Calculated properties

Calculations on Pb3CdTe2Se2 (space group Cm) (1 + 1 superlattice) with GFN1-xTB (tight binding) yield a bulk modulus of 72 GPa.
Calculations on MgZnSi2S6 (space group P1) (1 + 1 superlattice) with PET-OMAD-S+D3(BJ) (machine-learned potential) yield a bulk modulus of 37 GPa.
With EAM (force field), we obtain for Fe2CoAu (space group Pmmm) (remark: doubtful: it relaxed to a cell whose proportions differ from the given one's by over 8%) a bulk modulus of 147 GPa.
Calculations on trigonal Co3SiGe (space group No. 156) (2 + 2 superlattice) with PET-OMat-S (machine-learned potential) yield a bulk modulus of 175 GPa.
Calculations on orthorhombic PtNiZn2 (space group No. 47) with MACE-MPA-0 (machine-learned potential) yield a bulk modulus of 151 GPa.
With PET-OMat-S (machine-learned potential), we obtain for tetragonal CoNiGe4 (space group No. 123) a bulk modulus of 125 GPa.
With PET-OMat-S (machine-learned potential), we obtain for Hf3Zr3C2N2 (space group R-3) (2 + 2 superlattice) a bulk modulus of 186 GPa.
With MACE-MPA-0 (machine-learned potential), we obtain for orthorhombic Fe2Pt4CuNi (space group No. 51) (2 + 2 superlattice) a bulk modulus of 215 GPa.
Calculations on orthorhombic ordered AlAs0.5P0.5 (space group No. 47) (3 + 3 superlattice) with PET-OMAD-S (machine-learned potential) yield a bulk modulus of 94 GPa.
Calculations on trigonal YScIn2Al2N6 (space group No. 156) (1 + 1 superlattice) with SevenNet-0 (machine-learned potential) yield a bulk modulus of 182 GPa.
Calculations on CsCl-type rubidium chloride with RPBE yield a bulk modulus of 15 GPa. In experiments on it, the bulk modulus is 18.2 GPa (CsCl structure, high-pressure phase, equation-of-state fit extrapolated to zero pressure, high-pressure X-ray diffraction).
With PBE, we obtain for BInP2 (space group P-4m2) a bulk modulus of 93 GPa.
Calculations on RbKCl2 (space group P4/mmm) (3 + 3 superlattice) with PET-OMAD-S (machine-learned potential) yield a bulk modulus of 20 GPa. Measurements on K0.5Rb0.5Cl (alloy, rock salt, Fm-3m) find a bulk modulus of 16.9 GPa (300 K, adiabatic, from single-crystal constants, resonance).
Calculations on tetragonal Cs2SnPbCl6 (space group No. 123) (1 + 1 superlattice) with PET-OMat-S (machine-learned potential) yield a bulk modulus of 22 GPa.
With SevenNet-0 (machine-learned potential), we obtain for elemental silicon-I a bulk modulus of 98 GPa. Measurements on it find a bulk modulus of 98 GPa (isothermal).
With r²SCAN+rVV10, we obtain for α-beryllium dichloride (space group No. 72) a bulk modulus of 14 GPa.
With PET-OMat-S (machine-learned potential), we obtain for HfCrN2 (space group P-3m1) a bulk modulus of 223 GPa.
Calculations on Pd2SiGe (space group P21/c) (2 + 2 superlattice) with PET-OMAD-S (machine-learned potential) yield a bulk modulus of 146 GPa.
Calculations on Ag2YInTe4 (space group I-4) (1 + 1 superlattice) with PET-OMat-S (machine-learned potential) yield a bulk modulus of 34 GPa.
With MACE-MPA-0 (machine-learned potential), we obtain for orthorhombic InGaNAs (space group No. 25) (remark: doubtful: it relaxed to a cell whose proportions differ from the given one's by over 8%) a bulk modulus of 75 GPa.
With PET-OMAD-S (machine-learned potential), we obtain for zinc-blende gallium monoarsenide (space group No. 216) a bulk modulus of 64 GPa. When it is measured, the bulk modulus is 74.8 GPa.
Calculations on B2 muriate of potash (space group No. 221) with PET-OMAD-S (machine-learned potential) yield a bulk modulus of 21 GPa. Measurements on it find a bulk modulus of 22.2 GPa (CsCl structure, high-pressure phase, equation-of-state fit extrapolated to zero pressure, high-pressure X-ray diffraction).
Calculations on tetragonal Mg4ZnCdAs4 (space group No. 115) (1 + 1 superlattice) with PET-OMat-S (machine-learned potential) yield a bulk modulus of 58 GPa.
With PET-MAD-S 1.6 (machine-learned potential), we obtain for monoclinic TaNbW2Ge2Si6 (space group No. 6) (1 + 1 superlattice) a bulk modulus of 169 GPa.
With PET-OMat-S (machine-learned potential), we obtain for Zr2TaNbC2N2 (space group Pm) (1 + 1 superlattice) a bulk modulus of 256 GPa.
With SevenNet-l3i5+D3(BJ) (machine-learned potential), we obtain for orthorhombic Sc2TaNbO8 (space group No. 65) (1 + 1 superlattice) a bulk modulus of 199 GPa.
Calculations on trigonal ordered Al0.5Ga0.5As (space group No. 156) (2 + 2 superlattice) with MACE-MPA-0+D3(BJ) (machine-learned potential) yield a bulk modulus of 83 GPa.
With PET-OMAD-S (machine-learned potential), we obtain for orthorhombic Ti2NbVSi3Pd (space group No. 47) (2 + 2 superlattice) a bulk modulus of 165 GPa.
With GFN1-xTB (tight binding), we obtain for monoclinic NbWS2Se2 (space group No. 6) (1 + 1 superlattice) a bulk modulus of 65 GPa.
Calculations on triclinic HfZrNbNiSi4 (space group No. 1) (2 + 2 superlattice) with PET-OMat-S (machine-learned potential) yield a bulk modulus of 145 GPa.
With PET-OMAD-S (machine-learned potential), we obtain for orthorhombic CaZrIr4 (space group No. 51) (2 + 2 superlattice) a bulk modulus of 204 GPa.
With EAM (force field), we obtain for Mo2Co3Pt3 (space group P-4m2) a bulk modulus of 209 GPa.